{"formula": "Sr2Mn4GeP3", "sg": "P4/mmm", "xc": "DFT-r2SCAN", "energy of formation [eV/atom]": -0.86}
{"formula": "PbBaTeO₆", "sg": "P6₃22, #182", "xc": "DFT-r2SCAN", "volume [Å³/atom]": 16.6}
{"formula": "WTe2", "sg": "C2/m", "xc": "r2SCAN+rVV10", "computed band gap [eV]": 0.00, "measured": "WTe2 (1T' monolayer, Pmn21): band gap 0.06 eV (monolayer, film, ARPES)"}
{"formula": "MgGd₂Na₂S₅", "sg": "Cmcm, #63", "xc": "DFT-PBE", "net moment [μB/atom]": 0.00}